monoclinic MnTi₃O₆ (C2/c) / r2SCAN+U / formation energy: -3.0 eV per atom
MoP2 (C2/m) / r2SCAN meta-GGA / computed VBM–CBM gap: 0.0 eV [expt.: MoP2 (orthorhombic Cmc21): band gap 0 eV (metallic, no gap)]
rhombohedral CsGeCl₃ (R3m) / r2SCAN+rVV10 / formation energy: -1.5 eV per atom
Bi2Si2O5 (C2) / r2SCAN+rVV10 / atomic volume: 18 Å³ per atom
orthorhombic CaOs₂B₂ (Fddd) / r2SCAN meta-GGA / total magnetic moment per atom: 0.0 μB/atom
hexagonal BaZnO₂ (P6₃/mmc) / r2SCAN meta-GGA / density: 4.53 g cm⁻³ / decomposition energy ΔE_d (compound minus competing phases): 201 meV/atom / atomisation energy per atom: 4.34 eV per atom
double perovskite Cs₂KBiCl₆ / HSE06 hybrid DFT / computed minimum direct energy gap: 4.99 eV [expt.: optical gap 3.35 eV (powder, diffuse reflectance)]
CsCo2O4 (I-4) / r2SCAN+U / atomic volume: 19 Å³ per atom